## MgTi (space group R-3m)
EAM (force field) results
volume: 19.6 Å³/atom

## ordered Ba0.5Ca0.5TiO3 (space group Fm-3m)
DFT (PBEsol) results
volume: 12.0 Å³/atom

## scandium orthoaluminate (ScAlO3) (space group R32), under biaxial strain of +1% in the (0001) plane
rigid-ion Morse (force field) results
volume: 10.2 Å³/atom
experiment: unstrained ScAlO3 (Pnma): volume 9.30 Å³/atom (293 K, diffraction)

## hexagonal WO3 (space group P6/mmm), at 10 GPa
DFT (PBE) results
volume: 14.6 Å³/atom
experiment: WO3 (P6/mmm) at ambient pressure: volume 14.99 Å³/atom (diffraction)

## CaMgO2 (space group R-3m), under biaxial strain of -1% in the (11-20) plane
DFT (PBE) results
volume: 11.8 Å³/atom

## ordered In0.5Ga0.5Se (space group P63mc)
PET-OMAD-S+D3(BJ) (machine-learned potential) results
volume: 25.1 Å³/atom

## Cd2MgSTe2 (space group Imm2), under biaxial strain of +2% in the (100) plane
DFT (PBE) results
volume: 32.3 Å³/atom

## Cu3Ni3Sb2 (space group Pmm2)
PET-OMat-S (machine-learned potential) results
volume: 13.7 Å³/atom

## C3Si5 (space group R3m)
PET-OMAD-S (machine-learned potential) results
volume: 12.3 Å³/atom

## InAlSe3 (space group C2/m), +4.5% uniaxial strain along [100]
DFT (PBEsol) results
volume: 24.3 Å³/atom

## PbAg2AsI (space group P3m1), under biaxial strain of +0.75% in the (0001) plane
DFT (PBEsol) results
volume: 26.9 Å³/atom

## CuPt-ordered GaAs0.5Sb0.5 (space group R3m), under biaxial strain of +1.6% in the (11-20) plane
PET-OMat-S (machine-learned potential) results
volume: 27.6 Å³/atom

## Sn4Ge3C (space group P-43m), P = 1.5 GPa
GFN1-xTB (tight binding) results
volume: 23.6 Å³/atom

## ordered GeMgSe0.5Te1.5 (space group P4/mmm)
DFT (PBE) results
volume: 25.7 Å³/atom

## ordered Sc0.8In0.2N (space group I4/m)
DFT (PBEsol) results
volume: 11.4 Å³/atom

## GaIn2Sb3 (space group Pm), under uniaxial strain of -1.5% in the [001] direction
PET-OMat-S (machine-learned potential) results
volume: 34.0 Å³/atom

## CrPtO2 (space group C2/m), under uniaxial strain of +3% in the [001] direction
SevenNet-l3i5 (machine-learned potential) results
volume: 11.8 Å³/atom

## Ca3AsSb (space group Pm-3m), under uniaxial strain of -2.4% in the [110] direction
PET-OMat-S (machine-learned potential) results
volume: 32.9 Å³/atom

## In3P2As (space group Pmm2)
r2SCAN meta-GGA results
volume: 26.6 Å³/atom

## BiSbGa2Te6 (space group Pm), -2.25% uniaxial strain along [010]
PBE+D3(BJ) results
volume: 28.9 Å³/atom

## Hf3P2S3 (space group P-62m), under biaxial strain of -1.5% in the (0001) plane
PET-MAD-S 1.6 (machine-learned potential) results
volume: 18.9 Å³/atom

## InBNSb (space group Pmm2)
DFT (PBEsol) results
volume: 17.8 Å³/atom

## Ti2HfBaO7 (space group Imma)
PET-OMat-S (machine-learned potential) results
volume: 12.7 Å³/atom

## body-centered cubic elemental ruthenium
DFT (PBE) results
volume: 14.4 Å³/atom
experiment: Ru (P63/mmc): volume 13.57 Å³/atom (diffraction)